{"compound": "Ni4As3Bi(100)", "space_group": "Imm2", "system": "3.7 Å film", "method": "r2SCAN", "electron work function [eV]": 4.59}
{"compound": "VW3 intermetallic", "space_group": "Cmmm", "system": "(010) slab, 6.7 Å film", "method": "PBEsol", "electron work function [eV]": 4.98}
{"compound": "CoNi2Si6 (cobalt nickel silicide)", "space_group": "P-3m1", "system": "(11-20) slab, 3.8 Å film", "method": "PBE", "electron work function [eV]": 4.42}
{"compound": "Hf2NiCu intermetallic", "space_group": "Amm2", "system": "(010) slab, 6.4 Å film", "method": "PBEsol", "electron work function [eV]": 3.62}
{"compound": "NbMn intermetallic", "system": "(010) film, about 11 Å thick ({110} on the underlying cubic axes), with V for the outermost Mn", "method": "RPBE", "electron work function [eV]": 4.48}
{"compound": "ScCuSi (scandium copper silicide)", "system": "(10-10) film, about 11 Å thick (on the ordered crystal's own axes), with Cd for the outermost Sc", "method": "r2SCAN+D3(BJ)", "electron work function [eV]": 4.47}
{"compound": "AgPdAl2", "space_group": "Fm-3m", "system": "(110) surface, 4.4 Å film", "method": "PBE", "electron work function [eV]": 4.56}
{"compound": "Hf3ZrN4", "space_group": "Imm2", "system": "(100) surface, 4.7 Å film", "method": "PBE", "electron work function [eV]": 3.80}
{"compound": "TiMoAl4 intermetallic", "space_group": "P2/m", "system": "(100) slab, 6.1 Å film", "method": "PBE", "electron work function [eV]": 4.18}
{"compound": "VWSi4 (vanadium tungsten silicide)", "space_group": "Cmmm", "system": "(010) slab, 7.8 Å film", "method": "r2SCAN", "electron work function [eV]": 4.41}
{"compound": "ZrRuN2 (zirconium ruthenium nitride)", "space_group": "R-3m", "system": "(11-20) slab, 8.2 Å film", "method": "rev-vdW-DF2", "electron work function [eV]": 4.33}
{"compound": "rhombohedral GeSe", "space_group": "R3m", "system": "sheet, 3 layers", "method": "PBE", "remark": "doubtful", "electron work function [eV]": 5.03, "lab value": "GeSe (Pnma): work function = 5.27 eV (photoemission)"}
{"compound": "Si3C", "system": "(11-20) film, about 8 Å thick, with Ge for the outermost Si", "method": "PBE", "electron work function [eV]": 4.35}
{"compound": "HfTaC2 (hafnium tantalum carbide)", "space_group": "P4/mmm", "system": "(110) slab, 9.0 Å film", "method": "optB88-vdW", "electron work function [eV]": 3.74}
{"compound": "half-Heusler TaCoSb(110)", "system": "10.5 Å film", "method": "r2SCAN+rVV10", "electron work function [eV]": 4.48}
{"compound": "Cu3Au-type Pt3Zn(111)", "system": "6.7 Å film", "method": "PBEsol", "electron work function [eV]": 5.31}
{"compound": "InSbTe3", "space_group": "C2/m", "system": "sheet, 2 layers", "method": "LDA", "electron work function [eV]": 5.11}
{"compound": "In (indium metal)", "space_group": "Cmce", "system": "(001) slab, 5.1 Å film", "method": "PBEsol", "electron work function [eV]": 4.12, "lab value": "In (phase not stated): work function = 4.12 eV (polycrystal or average over low-index faces)"}
{"compound": "ScSbSe2Te", "space_group": "R3m", "system": "sheet, 2 layers", "method": "PBE+D3(BJ)", "remark": "doubtful", "electron work function [eV]": 5.55}
{"compound": "NaMo3Se3 (sodium molybdenum selenide)", "space_group": "P63/m", "system": "(0001) slab, 11.3 Å film", "method": "PBE", "electron work function [eV]": 4.53}
{"compound": "WGeSi", "space_group": "Cmcm", "system": "(001) surface, 11.5 Å film", "method": "rSCAN", "electron work function [eV]": 4.41}
{"compound": "B27 titanium monosilicide(100)", "system": "9.7 Å film", "method": "PBEsol", "electron work function [eV]": 3.01}
{"compound": "Ta3NbS8 (tantalum niobium sulfide)", "system": "sheet", "method": "r2SCAN", "electron work function [eV]": 6.09}
{"compound": "Si2CGe", "space_group": "P3m1", "system": "(11-20) surface, 5.2 Å film", "method": "RPBE", "electron work function [eV]": 4.54}
{"compound": "B2S2Te", "system": "neutral B-on-Te antisite (BTe) in a sheet, 35-atom cell", "method": "PBE", "remark": "doubtful", "electron work function [eV]": 3.80}
{"compound": "Pt2AuAg intermetallic", "space_group": "C2/m", "system": "(010) slab, 7.0 Å film", "method": "WC", "electron work function [eV]": 4.65}
{"compound": "PdAsSe", "system": "(110) film, about 9 Å thick, with S for the outermost Se", "method": "r2SCAN", "electron work function [eV]": 5.24}
{"compound": "graphite (C)", "space_group": "P63/mmc", "system": "sheet, 2 layers", "method": "r2SCAN", "remark": "doubtful", "electron work function [eV]": 4.35, "lab value": "C (graphene, P63/mmc): work function = 4.5 eV (monolayer, UPS)"}
{"compound": "TiGa3 intermetallic", "system": "(100) film, about 8 Å thick, with Si for the outermost Ga", "method": "PBE", "electron work function [eV]": 4.44}
{"compound": "RuNi2Si6", "space_group": "I4/mmm", "system": "(100) surface, 5.8 Å film", "method": "PBE", "electron work function [eV]": 4.89}
{"compound": "GeMoO3", "system": "sheet", "method": "rVV10", "electron work function [eV]": 4.88}
{"compound": "eta2-AlCu(100)", "system": "10.9 Å film", "method": "PBE", "electron work function [eV]": 4.08}